Computed values

FeAuNi (I4mm, No. 107) by DFT-r2SCAN (remark: without LO-TO splitting) => top zone-centre optical mode 244 cm⁻¹
Sr2LaNbO6 (C2/m, No. 12) by DFT-PBEsol => calculated E_gap 3.17 eV
Ca2Pt3Ag (R-3m, No. 166) by WC => N(E) within ~0.2 eV of E_F 0.569 states/eV per atom
LaCuSe2 (R-3m, No. 166) by SCAN (remark: doubtful: it includes the strain energy of another functional's geometry) => ΔE_f -1.32 eV/atom
CsH2I (Pmmn) by HSE06+D3 => calculated E_gap 5.52 eV
KLi2VSe4 (I-42m, No. 121) by PET-MAD-S 1.6+D3(BJ) (machine-learned potential) => ΔE_f -1.14 eV/atom
CsRbMg2As2 (P4mm, No. 99), in the CsRbMg2P2 lattice by DFT-HSE06 => calculated direct gap E_g,dir 2.150 eV
MgNbCu4 (F-43m, No. 216) by DFT-PBEsol => Poisson's ratio (Hill) 0.307, longitudinal wave velocity of the polycrystalline aggregate 5.518 km/s, shear sound speed (polycrystalline) 2.910 km/s, Debye temperature Θ_D from the average sound velocity 407.0 K
Ir4Pd (I4/m, No. 87) by DFT-r2SCAN => volume per atom 14.3 Å^3/atom
ScPtP (P-6m2, No. 187) by DFT-r2SCAN => calculated E_gap 0.00 eV
AgHfPO5 (C2/c, No. 15) by evGW@r2SCAN => calculated direct gap E_g,dir 5.868 eV
Mg2Zn3O5 (R3m) by DFT-HSE06 => ΔE_f -1.99 eV/atom
Sc3Ni2Zn (P4/mmm), +2.4% biaxial strain in the (100) plane, other dimensions held by DFT-HSE06 => calculated E_gap 0.00 eV
Hf3TiCN3 (Immm, No. 71) by PET-MAD-S 1.6 (machine-learned potential) (remark: without LO-TO splitting) => top zone-centre optical mode 638 cm⁻¹
LiTaOsGe (F-43m, No. 216) by DFT-r2SCAN => Tr(κ_L)/3 at room temperature 27.40 W m-1 K-1, mean phonon thermal conductivity κ_ph at room temperature, excluding phonon-isotope scattering 29.16 W m-1 K-1
GaAlN2 (Pmmn, No. 59), -1% (100) biaxial strain by vdW-DF-C09 => strain energy per atom 3.394 meV/atom, mean in-plane stress σ_∥ (positive = tensile) -6.091 GPa
Ag3In3TeSe5 (Cm, No. 8) by PET-OMAD-S (machine-learned potential) => ΔE_f -0.30 eV/atom
SrTiF5 (C2/c) by GW (G₀W₀@r2SCAN) => calculated E_gap 4.86 eV
PdAuZn (I4mm, No. 107), +2.25% (001) biaxial strain by DFT-PBEsol (remark: without LO-TO splitting) => top zone-centre optical mode 197 cm⁻¹
α-VIr (Cmmm) by DFT-PBEsol => lattice parameter a 5.765 Å, lattice constant b 6.672 Å, c 2.780 Å, D_calc 15.11 g cm⁻³, average nearest-neighbour interatomic distance 2.490 Å; vs expt.: a = 5.791, b = 6.756, c = 2.796 Å (diffraction, on the paper's own axes)
In2N (R-3m, No. 166) by r2SCAN+D3(BJ) => calculated E_gap 0.00 eV
Pt2CdCu (P4mm, No. 99) by DFT (LDA) => ΔE_f -0.10 eV/atom
WAlO4 (Cmmm) by vdW-DF2 (remark: without LO-TO splitting) => top zone-centre optical mode 820 cm⁻¹
LaHgSi (I41md, No. 109) by DFT-HSE06 => volume per atom 24.7 Å^3/atom
NbTiC2 (P4/mmm, No. 123) by DFT (LDA) => volume per atom 10.3 Å^3/atom
BaYCuSe3 (Cmcm, No. 63) by DFT-HSE06 => calculated E_gap 1.84 eV
PdF2-type MgF2 by DFT-PBEsol => volume per atom 10.0 Å^3/atom; vs expt.: MgF2 (P42/mnm): volume 10.73 Å³/atom (diffraction)
Sc4Mn5RuSn2 (C2/m, No. 12) by PET-OMat-S (machine-learned potential) => shear sound speed (polycrystalline) 2.296 km/s, Debye temperature Θ_D from the average sound velocity 294.6 K
SrBr3 (P-1, No. 2) by r2SCAN+SOC => volume per atom 36.1 Å^3/atom
Cs4HCl2Br (P2/m) by PBEsol0 => calculated E_gap 4.84 eV
AgAuIn2 (P4/mmm, No. 123), pressurized to 10 GPa by r2SCAN+SOC (remark: doubtful) => Fermi velocity averaged over the Fermi surface 10.29 10⁵ m/s
Rb2InBiBrCl5 (P1) by PET-MAD-S 1.6 (machine-learned potential) => volume per atom 35.6 Å^3/atom